Calculated properties

With r²SCAN+rVV10, we obtain for RbInS2 (I4/mcm) (remark: without LO-TO splitting) a highest optical phonon frequency at Γ of 340 1/cm. With r²SCAN+U, we obtain for orthorhombic Co₂ZnAgF₈ (#65) (remark: without LO-TO splitting) a highest optical phonon frequency at Γ of 493 1/cm. With r2SCAN meta-GGA, we obtain for monoclinic VO₅Se (#15) (remark: has imaginary modes; without LO-TO splitting) a highest optical phonon frequency at Γ of 948 1/cm. With r²SCAN+rVV10, we obtain for monoclinic SrBa₅S₆ (#12) (remark: without LO-TO splitting) a highest optical phonon frequency at Γ of 236 1/cm. Calculations on ScNbS4 (C2/m) with r²SCAN+rVV10 (remark: has imaginary modes; without LO-TO splitting) yield a highest optical phonon frequency at Γ of 357 1/cm. Calculations on rhombohedral ZrMgBi₂O₆ (#146) with r2SCAN meta-GGA (remark: without LO-TO splitting) yield a highest optical phonon frequency at Γ of 685 1/cm. With r²SCAN+rVV10, we obtain for orthorhombic MgBaAs₂ (#42) (remark: has imaginary modes; without LO-TO splitting) a highest optical phonon frequency at Γ of 333 1/cm. Calculations on ZnMoO4 (C2/c) with r²SCAN+rVV10 (remark: without LO-TO splitting) yield a highest optical phonon frequency at Γ of 903 1/cm. As measured, ZnMoO4 (P2/c) has a highest zone-centre phonon of 878 cm⁻¹ (powder, FT-Raman). Calculations on MnIn4SnS8 (R3m) with r2SCAN meta-GGA (remark: without LO-TO splitting) yield a highest optical phonon frequency at Γ of 326 1/cm. With r²SCAN+U, we obtain for rhombohedral IrCrF₆ (#148) (remark: without LO-TO splitting) a highest optical phonon frequency at Γ of 611 1/cm. With r²SCAN+rVV10, we obtain for trigonal Te (P3121) (remark: without LO-TO splitting) a highest optical phonon frequency at Γ of 137 1/cm. Experiment gives it a highest zone-centre phonon of 144 cm⁻¹ (crystalline tellurium (helical chains), Raman spectroscopy). Calculations on hexagonal Mo₂Rb₃Br₉ (#194) with r²SCAN+U+rVV10 (remark: without LO-TO splitting) yield a highest optical phonon frequency at Γ of 254 1/cm. Calculations on tetragonal Bi₂ZnBa (#139) with r²SCAN+rVV10 (remark: has imaginary modes; without LO-TO splitting) yield a highest optical phonon frequency at Γ of 165 1/cm. With r2SCAN meta-GGA, we obtain for HfTi3O8 (P-1) (remark: without LO-TO splitting) a highest optical phonon frequency at Γ of 816 1/cm. Calculations on monoclinic LaSiP₃ (#14) with r2SCAN meta-GGA (remark: without LO-TO splitting) yield a highest optical phonon frequency at Γ of 536 1/cm. With r2SCAN meta-GGA, we obtain for Pd17Se15 (Pm-3m) (remark: without LO-TO splitting) a highest optical phonon frequency at Γ of 254 1/cm. With PBEsol+U, we obtain for orthorhombic AgF₂ (#64) (remark: without LO-TO splitting) a highest optical phonon frequency at Γ of 436 1/cm. Calculations on Ruddlesden-Popper Sr2SnO4 (I4/mmm) with r2SCAN meta-GGA (remark: without LO-TO splitting) yield a highest optical phonon frequency at Γ of 712 1/cm. Calculations on tetragonal AlGaBaS₄ (#125) with r²SCAN+rVV10 (remark: without LO-TO splitting) yield a highest optical phonon frequency at Γ of 480 1/cm. With r2SCAN meta-GGA, we obtain for monoclinic SrBa₂F₈ (#12) (remark: without LO-TO splitting) a highest optical phonon frequency at Γ of 376 1/cm. Calculations on triclinic SnSb₂Se₅ (#1) with r²SCAN+rVV10 (remark: without LO-TO splitting) yield a highest optical phonon frequency at Γ of 247 1/cm. Calculations on Heusler ScPd2Al (Fm-3m) with r2SCAN meta-GGA (remark: without LO-TO splitting) yield a highest optical phonon frequency at Γ of 270 1/cm. Calculations on Mg30ZnNiO32 (P4/mmm) with r²SCAN+U (remark: without LO-TO splitting) yield a highest optical phonon frequency at Γ of 631 1/cm. Calculations on monoclinic TaTbO₄ (#13) with r2SCAN meta-GGA (remark: without LO-TO splitting) yield a highest optical phonon frequency at Γ of 815 1/cm.